Sr6CN2Te in P4/mmm, at 2 GPa | MACE-MPA-0 (machine-learned potential) | cell volume per atom 25.4 Å³/atom
NaLiAu2Se2 in P4mm | PBEsol | cell volume per atom 19.7 Å³/atom
Zn2ZrTiO6 in C2/m, +2% biaxial strain in the (001) plane | PBEsol | direction-averaged hole mass m_h (harmonic mean) 1.897 m0
CaMg2Bi2 in P-3m1, -1% uniaxial strain along [1-100] | r2SCAN | calculated minimum direct energy gap 1.175 eV
TaTi2CoSi4 in Pmmm | PBEsol | volumetric mass density 6.830 g/cm^3 | mean NN distance 2.488 Å | cell length a 3.588 Å | lattice parameter b 4.249 Å | lattice parameter c 7.144 Å | mean bond length between the Co site and its 12 nearest neighbours 2.639 Å
Tm3Co3Bi4 in I-43d | PBE | cell volume per atom 22.5 Å³/atom
Ti (titanium) in Fm-3m | GFN1-xTB (tight binding) | structural energy difference ΔE relative to the bcc phase -147.5 meV atom⁻¹
Al2B3N4P in Imm2 | PBE+D3 | effective mass of electrons 0.52 m0
Cd4SnSiO8 in I-4, +1.5% uniaxial strain along [001] | PBE | cell volume per atom 15.2 Å³/atom
NaCl-type yttrium antimonide | LAK | density of electronic states g(E) within roughly 0.2 eV on either side of the Fermi level 0.105 states/eV per atom
Si2GeO6 in C222, +0.8% biaxial strain in the (001) plane | PBEsol | effective mass of electrons 0.54 m0
Pb2BiNbO6 in P4/mmm | PBE | volumetric mass density 8.637 g/cm^3 | mean NN distance 2.250 Å | cell length a 4.281 Å | lattice parameter c 8.521 Å | mean bond length between the Pb site and its 12 nearest neighbours 3.024 Å
4H-zinc sulfide, started as P63mc (form 1) | r2SCAN (remark: doubtful: it includes the strain energy of another functional's geometry) | ΔH_f -0.98 eV atom⁻¹ [lab value: ZnS (phase not stated): formation enthalpy -205.6 kJ/mol (298 K)]
GaAs (gallium arsenide), nanosheet | RPBE (remark: doubtful) | workfunction 5.07 eV
ZrO2 in P42/nmc, +3% biaxial strain in the (110) plane, other dimensions held | PBE | elastic strain energy 21.69 meV atom⁻¹ | average in-plane normal stress (+ tensile, − compressive) 9.641 GPa
GaN (gallium nitride), +2% biaxial strain in the (0001) plane | Stillinger-Weber (force field) | elastic strain energy 11.54 meV atom⁻¹ | average in-plane normal stress (+ tensile, − compressive) 7.910 GPa
Cs3CuF5 in P4/mbm, +3% uniaxial strain along [110] | PET-OMat-S (machine-learned potential) | elastic strain energy 1.592 meV atom⁻¹ | σ_uniaxial (tensile > 0) 0.697 GPa
RuCo in R-3m, +5.4% shear strain between [11-20] and [1-100] | RPBE (remark: not the ground state) | net magnetization 0.66 μ_B/atom
PbAl2ZrO6 in R32 | SevenNet-0+D3(BJ) (machine-learned potential) | cell volume per atom 10.5 Å³/atom
AgCuHgI4 in P222 | PBEsol | effective mass of electrons 0.19 m0
CuInSn2O6 in Pmm2 | MACE-MPA-0 (machine-learned potential) (remark: without LO-TO splitting) | highest-frequency Γ mode without LO–TO splitting 606 1/cm
Mo2SeS3, nanosheet, +1.6% biaxial strain in its plane | HSE06@PBE | calculated minimum direct energy gap 1.902 eV
hexagonal zinc indium sulfide in P6_3mc, -2% uniaxial strain along [1-100] | optB88-vdW | cell volume per atom 23.7 Å³/atom [lab value: unstrained ZnIn2S4 (P63mc): volume 22.63 Å³/atom (diffraction)]
NbCo3 in Pm-3m, on the lattice of NbRu3 | PBE | net magnetization 0.45 μ_B/atom [lab value: unstrained NbCo3 (C15, Fd-3m): saturation moment per atom 0.128 μB]
Co4HfTaSi4 in Cmmm | RPBE | density of electronic states g(E) within roughly 0.2 eV on either side of the Fermi level 0.507 states/eV per atom
La2MnAl8 in P4/mmm | r2SCAN+rVV10 (remark: doubtful: it includes the strain energy of another functional's geometry) | ΔH_f -0.25 eV atom⁻¹
orthorhombic nickel germanide in Pnma, +3% biaxial strain in the (001) plane | PBE | calculated band gap 0.00 eV
Sb2STe2 in Cm | HSE06@PBE | calculated band gap 0.47 eV
GePbCSn in P-4m2, -0.8% biaxial strain in the (001) plane | PET-OMAD-S (machine-learned potential) | elastic strain energy 0.762 meV atom⁻¹ | average in-plane normal stress (+ tensile, − compressive) -0.686 GPa
InGa4As4Sb in R3m | LDA | ΔH_f -0.24 eV atom⁻¹
MoRu in R-3m | PBE | density of electronic states g(E) within roughly 0.2 eV on either side of the Fermi level 1.042 states/eV per atom | mean Fermi velocity ⟨v_F⟩ 5.502 10⁵ m/s | Drude ħω_p (rms average over x, y and z) 8.482 eV | basal-plane Drude plasma energy ħω_p 9.012 eV | c-axis unscreened plasma energy 7.307 eV | direction-averaged ρλ 4.774 10⁻¹⁶ Ω m²
Ge3Sn in P-6m2 | PBEsol | elastic stiffness coefficient c44 31.17 GPa